- tetragonal BeHg3Te4 in I-42m: SCAN+rVV10 formation energy -0.2 eV/atom
- CaTiO3 in Amm2: HSE06 calculated band gap 3.8 eV; vs observed: CaTiO3 (orthorhombic perovskite, Pnma): band gap 3.5 eV
- C6H10N4O in P-1: LDA calculated band gap 3.8 eV
- Zn2Ni12CuAg in Cmmm: r2SCAN density of states within about 0.4 eV of the Fermi level 0.970 states/eV per atom, spin polarisation near the Fermi level -62.93 %, largest spin moment on one atom 0.650 μB